Simulation summary

| Crystal | Space group | System | Method | Remark | Maximum zone-center phonon frequency (no LO-TO splitting) [1/cm] | experiment |
|---|---|---|---|---|---|---|
| Mo3S4Se2 | - | 2D sheet, +0.5% biaxial strain in its plane | GFN1-xTB (tight binding) | without LO-TO splitting | 387 | - |
| trigonal Zn2HgCdS4 | P3m1 | +2% biaxial strain in the (10-10) plane | Stillinger-Weber (force field) | without LO-TO splitting | 435 | - |
| beta-tin Si | I41/amd | -1% biaxial strain in the (001) plane | GGA-PBEsol | without LO-TO splitting | 361 | unstrained Si (Fd-3m): highest zone-centre phonon 523 cm⁻¹ (298 K, Raman scattering) |
| tetragonal BiY2O2 | I4/mmm | - | GGA-PBEsol | without LO-TO splitting | 535 | - |
| 2H-SnS2 | P-3m1 | - | PBE+D3(BJ) | without LO-TO splitting | 331 | highest zone-centre phonon 339 cm⁻¹ (single crystal, room-temperature far-infrared reflectivity) |
| trigonal TiSiO4 | P321 | - | LDA | without LO-TO splitting | 1151 | - |
| monoclinic GaIn4P5 | Cm | - | PET-OMat-S+D3(BJ) (machine-learned potential) | without LO-TO splitting | 356 | - |
| trigonal Mg2HgSeTe2 | P3m1 | +2.4% biaxial strain in the (0001) plane | GGA-PBEsol | without LO-TO splitting | 279 | - |
| orthorhombic MnMoWB2 | Cmmm | - | SevenNet-l3i5 (machine-learned potential) | without LO-TO splitting | 568 | - |
| trigonal Ga2InP3 | P3m1 | - | GGA-PBEsol | without LO-TO splitting | 369 | - |
| 2H-PbI2 | - | -2.25% biaxial strain in the (0001) plane | PBE+D3(BJ) | without LO-TO splitting | 118 | PbI2 (P-3m1): highest zone-centre phonon 93.97 cm⁻¹ (film, Raman spectroscopy) |
| trigonal Nb4BPSe2 | P-3m1 | - | SevenNet-l3i5 (machine-learned potential) | doubtful: it relaxed to a cell whose proportions differ from the given one's by over 8%; without LO-TO splitting | 527 | - |
| 4H-ZnS | - | +1.5% biaxial strain in the (0001) plane | GGA-PBEsol | without LO-TO splitting | 332 | unstrained ZnS (F-43m): highest zone-centre phonon 277.5 cm⁻¹ (16 K, Raman scattering) |
| gamma-CuBr | - | +2% biaxial strain in the (111) plane | r²SCAN | without LO-TO splitting | 124 | unstrained CuBr (F-43m): highest zone-centre phonon 135 cm⁻¹ (77 K, inelastic neutron scattering) |
| Al2PAs | P-4m2 | on the lattice of Ga2PAs | GGA-PBEsol | without LO-TO splitting | 443 | - |
| perovskite-type Rh3LaB | - | +2.25% uniaxial strain along [001] | GGA-PBEsol | without LO-TO splitting | 504 | - |